At the hybrid DFT (HSE06) level, Lu2O3 (P-3m1, trigonal) (on the lattice of Tb2O3) shows a calculated energy gap of 5.19 eV. Experiment gives unstrained Lu2O3 (cubic, Ia-3) a band gap of 5.8 eV. At the B3LYP level, CuMgAlSe3 (Cm) shows a calculated energy gap of 2.31 eV. According to HSE06+D3(BJ), C7H6ClNO4S (P-1, triclinic) (-1.5% uniaxial strain along [001], other dimensions held) has a calculated energy gap of 3.64 eV. According to rev-vdW-DF2, CSe2 (P63/mmc) has a calculated energy gap of 0.00 eV. According to rev-vdW-DF2, TiTa3C2 (C2/m, monoclinic) has a calculated energy gap of 0.00 eV. According to MS1, MnAu2Sn (Fm-3m) has a calculated energy gap of 0.00 eV. According to SCAN+rVV10, Sr2IrO4 (P2/m, monoclinic) has a calculated energy gap of 0.16 eV. Experimentally, Sr2IrO4 (K2NiF4-type layered perovskite, I41/acd) has a band gap of 0.41 eV (single crystal, 10 K, reflectance spectroscopy with Kramers-Kronig analysis). According to HSE06@PBE, Al4GaNP4 (Imm2, orthorhombic) has a calculated energy gap of 1.34 eV. According to mBEEF, C12H16CdN2O8 (C2/m, monoclinic) (at 4.5 GPa) has a calculated energy gap of 3.34 eV. According to sX-LDA, YB6 (Pm-3m, cubic) (+3% uniaxial strain along [111]) has a calculated energy gap of 0.00 eV. According to HSEsol, Bi2GeN2O2 (P-3m1, trigonal) has a calculated energy gap of 1.75 eV. At the DD-r2SCANH level, LaBiAl2O6 (P4/mmm, tetragonal) shows a calculated energy gap of 4.74 eV. According to HSE12s, SnPtS4 (Imma) has a calculated energy gap of 1.67 eV. According to hybrid DFT (HSE06), Mg3Al2SiO8 (Cm, monoclinic) (+0.5% biaxial strain in the (010) plane) has a calculated energy gap of 5.30 eV. At the DFT (LDA) level, CaCu2O3 (Pmmn) (+1% biaxial strain in the (001) plane, other dimensions held) shows a calculated energy gap of 0.00 eV. At the r2SCAN+rVV10+SOC level, ScNb3C2P2 (P3m1, trigonal) shows a calculated energy gap of 0.00 eV.